C2H2CdClN3 (C2/c): theory against experiment

### Volume
| source | value | notes |
|---|---|---|
| r2SCAN+rVV10 | 12.87 Å³/atom | calculated |
| lab | 13.05 Å³/atom | 291 K, diffraction |